Simulation summary

LDA gives a two-dimensional crystal of ordered GaTe₀.₅Se₀.₅ in Cm (1 monolayer) (remark: doubtful) an E_vac − E_VBM of 5.5 eV. GGA-PBE gives the (100) surface of ordered Mg₀.₆Zn₀.₄O in C2/m (13.1 Å slab) an E_vac − E_VBM of 4.3 eV. optB88-vdW gives a two-dimensional crystal of ordered GeS₀.₅Se₀.₅ in Pmc2₁ (3 ML) (remark: doubtful) an E_vac − E_VBM of 4.9 eV. In experiments on GeS0.5Se0.5 (alloy, Pnma), the ionisation energy is 5.6 eV (XPS). GGA-PBEsol gives the (11-20) surface of ordered In₀.₇₅Al₀.₂₅P in P3m1 (6.1 Å slab) an E_vac − E_VBM of 5.6 eV. GGA-PBE gives a neutral S-on-W antisite (SW) in a sheet of WS₂ (tungsten(IV) sulfide) (36 atoms per supercell) an E_vac − E_VBM of 5.2 eV. GGA-PBEsol predicts that the (11-20) surface of N-phase sodium metaniobate (8.1 Å slab) has an E_vac − E_VBM of 6.9 eV. HSE06+D3(BJ) predicts that the (10-10) surface of 2H-zinc monoselenide (10.5 Å slab) has an E_vac − E_VBM of 6.3 eV. In the lab, ZnSe (F-43m) shows an ionisation energy of 6.7 eV (approximate). AM05 predicts that a two-dimensional crystal of ordered W₀.₅Mo₀.₅Te₂ has an E_vac − E_VBM of 4.8 eV. LDA predicts that a sheet of skippenite (Bi2Se2Te) in R-3m (2 layers) has an E_vac − E_VBM of 5.7 eV. GGA-PBE gives the (100) surface of Mg6SiSnGe in Imm2 (9.2 Å film) an E_vac − E_VBM of 3.8 eV. r²SCAN gives the (11-20) surface of Ga₄InAs₄Sb in R3m (4.1 Å slab) an E_vac − E_VBM of 5.3 eV. r²SCAN predicts that the (11-20) surface of AlGaBAs₃ in P3m1 (9.6 Å slab) has an E_vac − E_VBM of 5.2 eV. r²SCAN+rVV10 gives the (100) surface of ordered InTe₀.₅S₀.₅ in Pmn2₁ (4.2 Å slab) an E_vac − E_VBM of 5.5 eV. r²SCAN+rVV10 predicts that a two-dimensional crystal of alpha-stannous selenide in Pnma (1 monolayer) has an E_vac − E_VBM of 4.5 eV. Experiment gives SnSe (orthorhombic (GeS-type, Pnma)) an ionisation energy of 4.92 eV ((100) face, XPS secondary cut-off). GGA-PBE predicts that the (11-20) surface of MgSnN₂ (magnesium tin nitride) in R3m (8.4 Å slab) has an E_vac − E_VBM of 4.7 eV. GGA-PBE predicts that a sheet of Ta2Mo2O11 in R-3m (2 layers) has an E_vac − E_VBM of 8.6 eV. HSE gives a two-dimensional crystal of 1T-stannic selenide in P-3m1 (3 ML) an E_vac − E_VBM of 6.4 eV. HSE06@PBE predicts that a sheet of InS in R3m (4 layers) (remark: doubtful) has an E_vac − E_VBM of 6.3 eV. PBE+D3(BJ) gives a sheet of Cu2WS2Se2 in Cmm2 (1 layer) (remark: doubtful) an E_vac − E_VBM of 5.5 eV. GGA-PBE predicts that the (11-20) surface of CuAgCl₂ in P3m1 (5.9 Å slab) has an E_vac − E_VBM of 5.6 eV. HSE06@PBE gives the (100) surface of CdZn2S2Se in I-4m2 (9.9 Å film) an E_vac − E_VBM of 6.5 eV. r²SCAN gives the (110) surface of SnSiGe2 in I-42d (6.3 Å film, hydrogen-capped) an E_vac − E_VBM of 4.8 eV. HSE gives the (10-10) surface of wurtzite indium mononitride in P6₃mc (9.3 Å slab) an E_vac − E_VBM of 5.7 eV. HSE06+D3(BJ) predicts that a two-dimensional crystal of ordered In₀.₅Ga₀.₅Se in P3m1 (1 monolayer) (remark: doubtful) has an E_vac − E_VBM of 6.4 eV. GGA-PBE gives the (10-10) surface of wurtzite aluminium nitride in P6₃mc (13.5 Å slab) an E_vac − E_VBM of 5.7 eV. In experiments on AlN (P63mc), the ionisation energy is 9.5 eV (air-exposed epitaxial film, unchanged after sputter and anneal, synchrotron ARUPS). r²SCAN+rVV10 gives a sheet of WMoS4 in Pmmn (1 layer) an E_vac − E_VBM of 6.1 eV. GGA-PBE gives the (100) surface of TaNbO5 in Pmn21 (3.9 Å film) an E_vac − E_VBM of 6.8 eV. PBE+D3 gives the (0001) surface of α-quartz GeO2 in P3221 (9.5 Å film) an E_vac − E_VBM of 8.1 eV. PBE+D3(BJ) predicts that a two-dimensional crystal of alpha-tin(II) oxide in P4/nmm (3 ML) has an E_vac − E_VBM of 4.3 eV. As measured, SnO (P4/nmm) has an ionisation energy of 4.65 eV (film, p-type, measured in air, photoelectron spectroscopy in air). HSE predicts that the (100) surface of Si₃GeSn₂ in Imm2 (slab thickness 6.2 Å, H-passivated) has an E_vac − E_VBM of 5.0 eV. r²SCAN+rVV10 predicts that a two-dimensional crystal of Pt₂HfS₆ in C2/m (2 ML) has an E_vac − E_VBM of 6.1 eV. GGA-PBE gives the (11-20) surface of Al₂GaAsSb₂ in P3m1 (8.6 Å slab) an E_vac − E_VBM of 4.9 eV.